{"compound": "MoWPt4Co2", "space_group": "Amm2, #38", "system": "1 + 1 superlattice", "method": "EAM (force field)", "Γ-point frequency of the computational cell's topmost phonon branch [cm^-1]": 220.9}
{"compound": "MoWCo8Pt2", "space_group": "P-4m2, #115", "system": "1 + 1 superlattice", "method": "r2SCAN+rVV10", "remark": "doubtful: it includes the strain energy of another functional's geometry", "formation energy from the elements [eV/atom]": -0.02}
{"compound": "metacinnabar (HgS)", "method": "SG4", "calculated electronic band gap [eV]": 0.00, "experiment": "HgS (F-43m): optical gap 0.54 eV (film, absorption edge from transmission and reflection)"}
{"compound": "TiNbMoCu", "space_group": "Pmmm", "system": "2 + 2 superlattice", "method": "BEEF-vdW", "mean atomic volume [Å³/atom]": 15.8}
{"compound": "CsNaZn2AsP", "space_group": "Pm, #6", "system": "2 + 2 superlattice", "method": "HSE", "calculated electronic band gap [eV]": 0.95}
{"compound": "Ag2AlFeCl6I2", "space_group": "P1", "system": "1 + 1 superlattice", "method": "HSE", "remark": "doubtful: it relaxed to a cell whose proportions differ from the given one's by over 8%", "formation energy from the elements [eV/atom]": -1.03}
{"compound": "Sr2MgZnP2F2", "space_group": "P-4m2, #115", "system": "1 + 1 superlattice", "method": "r²SCAN", "median optical excitation energy [eV]": 5.011}
{"compound": "TiO2-II", "space_group": "Pbcn, #60", "method": "r²SCAN", "strong-absorption onset (α = 10 μm⁻¹) [eV]": 3.303, "optical constant n at 589 nm": 2.798, "imaginary part of the refractive index at 589 nm": 0.000, "optical constant n at 193 nm": 1.922, "experiment": "TiO2 (phase not stated): refractive index 2.58"}
{"compound": "ordered Hf0.5Zr0.5O2", "space_group": "P2_1, #4", "system": "4 + 4 superlattice", "method": "HSE", "calculated density [g/cm3]": 8.234, "average nearest-neighbor distance [Å]": 2.070, "a [Å]": 5.182, "b [Å]": 3.760, "length of lattice vector c [Å]": 13.81, "lattice parameter β (conventional cell) [°]": 90.00}
{"compound": "Cs2Au2TeSe", "space_group": "C2/m", "system": "2 + 2 superlattice", "method": "PET-OMAD-S (machine-learned potential)", "mean atomic volume [Å³/atom]": 38.3}
{"compound": "HfCrCu6", "space_group": "P4/mmm, #123", "system": "1 + 1 superlattice", "method": "PET-OMat-S (machine-learned potential)", "Voigt–Reuss–Hill shear modulus [GPa]": 31.69, "isotropic Young's modulus in the Voigt–Reuss–Hill (VRH) scheme [GPa]": 87.26, "Poisson's ratio (Voigt–Reuss–Hill average)": 0.377, "longitudinal sound velocity vl (polycrystalline) [km/s]": 4.162, "polycrystalline transverse sound velocity [km/s]": 1.851, "θD from the mean sound velocity [K]": 259.7}
{"compound": "SnSb", "space_group": "Pmma", "system": "3 + 3 superlattice", "method": "HSE", "mean atomic volume [Å³/atom]": 28.0, "experiment": "SnSb (Fm-3m): volume 28.79 Å³/atom (diffraction)"}
{"compound": "Ni2TeS6", "space_group": "P-31m", "method": "TASK", "calculated electronic band gap [eV]": 0.00}
{"compound": "NiAs-type ScTe", "space_group": "P63/mmc", "method": "r²SCAN", "a [Å]": 4.165, "length of lattice vector c [Å]": 6.870, "calculated density [g/cm3]": 5.551, "average nearest-neighbor distance [Å]": 2.955, "mean separation ⟨d⟩ between scandium and its 6 closest neighbors [Å]": 2.955, "experiment": "a = 4.12, c = 6.748 Å (NiAs type, 298 K), density 5.65 g/cm³ (hexagonal, 298 K)"}
{"compound": "SnZnS2", "system": "isolated sheet, two layers, parallel, S over S", "method": "TASK", "remark": "doubtful", "vacuum work function [eV]": 2.54}
{"compound": "CaSn2S3", "space_group": "P-3m1, #164", "method": "HLE17", "directional harmonic mean hole mass ⟨1/mh*⟩⁻¹ [m_0]": 0.288}